First-principles data

At the r²SCAN+U+rVV10 shifted to the HSE06 gap level, silver manganese chloride (Ag2MnCl4) (I-42m) shows a long-wavelength limit of the optical refractive index n∞ of 1.81, an electronic dielectric constant of 3.29, a RI at 589 nm of 1.85, a long-wavelength birefringence of 0.048, a refractive-index anisotropy at 589 nm of 0.054 and an Abbe no. of 30.
According to r²SCAN shifted to the HSE06 gap, TlInCr2O8 (C2/m) has a long-wavelength limit of the optical refractive index n∞ of 2.07, an electronic dielectric constant of 4.29, a RI at 589 nm of 2.17, a long-wavelength birefringence of 0.088, a refractive-index anisotropy at 589 nm of 0.095 and an Abbe no. of 14.
According to r²SCAN shifted to the HSE06 gap, Sr2P7Br (P2_1/m) has a long-wavelength limit of the optical refractive index n∞ of 2.66, an electronic dielectric constant of 7.09, a RI at 589 nm of 2.92, a long-wavelength birefringence of 0.079, a refractive-index anisotropy at 589 nm of 0.140 and an energy at which direct absorption first reaches 1 per micrometre of 2.62 eV.
According to r²SCAN shifted to the HSE06 gap, SrCaLaSbO6 (Pc) has a long-wavelength limit of the optical refractive index n∞ of 1.90, an electronic dielectric constant of 3.60, a RI at 589 nm of 1.92, a long-wavelength birefringence of 0.022, a refractive-index anisotropy at 589 nm of 0.023 and an Abbe no. of 46.
At the r²SCAN shifted to the HSE06 gap level, lithium triniobate (LiNb3O8) (Cm) shows a long-wavelength limit of the optical refractive index n∞ of 2.09, an electronic dielectric constant of 4.38, a RI at 589 nm of 2.16, a long-wavelength birefringence of 0.183, a refractive-index anisotropy at 589 nm of 0.207 and an Abbe no. of 24.
At the r²SCAN+U+rVV10 shifted to the HSE06 gap level, Fe2H2Br7 (P1) shows a long-wavelength limit of the optical refractive index n∞ of 1.94, an electronic dielectric constant of 3.78, a RI at 589 nm of 2.07, a long-wavelength birefringence of 0.247, a refractive-index anisotropy at 589 nm of 0.302 and an energy at which direct absorption first reaches 1 per micrometre of 2.54 eV.
At the r²SCAN shifted to the HSE06 gap level, gamma-magnesium silver antimonide shows a long-wavelength limit of the optical refractive index n∞ of 3.73, an electronic dielectric constant of 13.9, a RI at 589 nm of 4.04, an energy at which direct absorption first reaches 1 per micrometre of 0.97 eV, a calculated absorption onset energy minus bandgap of 0.10 eV and an energy at which direct absorption first reaches 10 per micrometre of 1.74 eV.
According to r²SCAN shifted to the HSE06 gap + SOC, tellurium (Te) (P6_3mc) has a long-wavelength limit of the optical refractive index n∞ of 7.06, an electronic dielectric constant of 49.8, a RI at 589 nm of 4.04, a long-wavelength birefringence of 0.534, a refractive-index anisotropy at 589 nm of 1.204 and an energy at which direct absorption first reaches 1 per micrometre of 0.36 eV. In experiments on Te (P3121), the refractive index is 4.8 (single crystal, at 10600 nm, light polarisation listed as parallel, [100] acoustic wave) and the size of the birefringence is 1.45 (single crystal). In experiments on Te (P3221), the electronic permittivity is 36 (along c, handbook value).
According to r²SCAN+rVV10 shifted to the HSE06 gap, TiK2GeS5 (Cmc2_1) has a long-wavelength limit of the optical refractive index n∞ of 2.32, an electronic dielectric constant of 5.36, a RI at 589 nm of 2.53, a long-wavelength birefringence of 0.154, a refractive-index anisotropy at 589 nm of 0.299 and an energy at which direct absorption first reaches 1 per micrometre of 2.57 eV.
At the r²SCAN shifted to the HSE06 gap + SOC level, lanthanum bismuth hydride (La2BiH3) (C2/m) shows a long-wavelength limit of the optical refractive index n∞ of 3.69, an electronic dielectric constant of 13.6, a RI at 589 nm of 3.35, a long-wavelength birefringence of 0.155, a refractive-index anisotropy at 589 nm of 0.476 and an energy at which direct absorption first reaches 1 per micrometre of 0.88 eV.
According to r²SCAN shifted to the HSE06 gap, CaRb2Si4O10 (P-1) has a long-wavelength limit of the optical refractive index n∞ of 1.53, an electronic dielectric constant of 2.35, a RI at 589 nm of 1.54, a long-wavelength birefringence of 0.010, a refractive-index anisotropy at 589 nm of 0.010 and an Abbe no. of 73.
According to r²SCAN shifted to the HSE06 gap, potassium lanthanum chromium oxide (KLaCr2O8) (P2_1/c) has a long-wavelength limit of the optical refractive index n∞ of 2.02, an electronic dielectric constant of 4.10, a RI at 589 nm of 2.10, a long-wavelength birefringence of 0.097, a refractive-index anisotropy at 589 nm of 0.109 and an Abbe no. of 19.
At the r²SCAN shifted to the HSE06 gap + SOC level, Tl3PbBr5 (P212121) shows a long-wavelength limit of the optical refractive index n∞ of 2.37, an electronic dielectric constant of 5.63, a RI at 589 nm of 2.55, a long-wavelength birefringence of 0.023, a refractive-index anisotropy at 589 nm of 0.035 and an Abbe no. of 9.4.
At the r²SCAN+rVV10 shifted to the HSE06 gap level, Ba3Bi4 intermetallic (Fdd2) shows a long-wavelength limit of the optical refractive index n∞ of 3.83, an electronic dielectric constant of 14.7, a RI at 589 nm of 3.31, a long-wavelength birefringence of 0.659, a refractive-index anisotropy at 589 nm of 0.433 and an energy at which direct absorption first reaches 1 per micrometre of 0.68 eV.
According to r²SCAN+rVV10 shifted to the HSE06 gap, cesium lanthanum promethium selenide (Cs4LaPm3Se8) (R-3m) has a long-wavelength limit of the optical refractive index n∞ of 2.28, an electronic dielectric constant of 5.19, a RI at 589 nm of 2.44, a long-wavelength birefringence of 0.089, a refractive-index anisotropy at 589 nm of 0.126 and an energy at which direct absorption first reaches 1 per micrometre of 3.06 eV.
At the r²SCAN shifted to the HSE06 gap level, CoMgIO6 (P312) shows a long-wavelength limit of the optical refractive index n∞ of 2.01, an electronic dielectric constant of 4.03, a RI at 589 nm of 2.05, a long-wavelength birefringence of 0.189, a refractive-index anisotropy at 589 nm of 0.211 and an Abbe no. of 31.
According to r²SCAN+rVV10 shifted to the HSE06 gap, RbK2Np3S8 (Cm) has a long-wavelength limit of the optical refractive index n∞ of 2.37, an electronic dielectric constant of 5.62, a RI at 589 nm of 2.17, a long-wavelength birefringence of 0.454, a refractive-index anisotropy at 589 nm of 0.359 and an energy at which direct absorption first reaches 1 per micrometre of 1.44 eV.
According to r²SCAN+rVV10 shifted to the HSE06 gap, RbBr2F (P4/mmm) has a long-wavelength limit of the optical refractive index n∞ of 1.86, an electronic dielectric constant of 3.45, a RI at 589 nm of 1.94, a long-wavelength birefringence of 0.805, a refractive-index anisotropy at 589 nm of 0.974 and an energy at which direct absorption first reaches 1 per micrometre of 4.02 eV.
At the r²SCAN+rVV10 shifted to the HSE06 gap level, C14H8Br2S2 (C2/c) shows a long-wavelength limit of the optical refractive index n∞ of 1.96, an electronic dielectric constant of 3.83, a RI at 589 nm of 2.02, a long-wavelength birefringence of 0.372, a refractive-index anisotropy at 589 nm of 0.427 and an Abbe no. of 19.
At the r²SCAN shifted to the HSE06 gap level, zinc titanium oxide (Zn2Ti3O8) (P6_3mc) shows a long-wavelength limit of the optical refractive index n∞ of 2.20, an electronic dielectric constant of 4.82, a RI at 589 nm of 2.27, a long-wavelength birefringence of 0.197, a refractive-index anisotropy at 589 nm of 0.218 and an Abbe no. of 22.
According to r²SCAN+rVV10 shifted to the HSE06 gap, C8H8AgF3N4O3S (P-1) has a long-wavelength limit of the optical refractive index n∞ of 1.71, an electronic dielectric constant of 2.94, a RI at 589 nm of 1.75, a long-wavelength birefringence of 0.265, a refractive-index anisotropy at 589 nm of 0.294 and an Abbe no. of 29.
At the r²SCAN shifted to the HSE06 gap + SOC level, bismuth gallium aluminum oxide (BiGaAl2O6) (C2/c) shows a long-wavelength limit of the optical refractive index n∞ of 1.98, an electronic dielectric constant of 3.91, a RI at 589 nm of 2.05, a long-wavelength birefringence of 0.110, a refractive-index anisotropy at 589 nm of 0.106 and an Abbe no. of 19.
At the r²SCAN+U+rVV10 shifted to the HSE06 gap level, thallium manganese tin chloride (TlMnSn2Cl8) (P-1) shows a long-wavelength limit of the optical refractive index n∞ of 2.16, an electronic dielectric constant of 4.66, a RI at 589 nm of 2.11, a long-wavelength birefringence of 0.269, a refractive-index anisotropy at 589 nm of 0.474 and an energy at which direct absorption first reaches 1 per micrometre of 1.56 eV.
At the r²SCAN shifted to the HSE06 gap level, thallium technetium fluoride (Tl2TcF6) (P-3m1) shows a long-wavelength limit of the optical refractive index n∞ of 1.78, an electronic dielectric constant of 3.17, a RI at 589 nm of 1.81, a long-wavelength birefringence of 0.028, a refractive-index anisotropy at 589 nm of 0.029 and an Abbe no. of 40.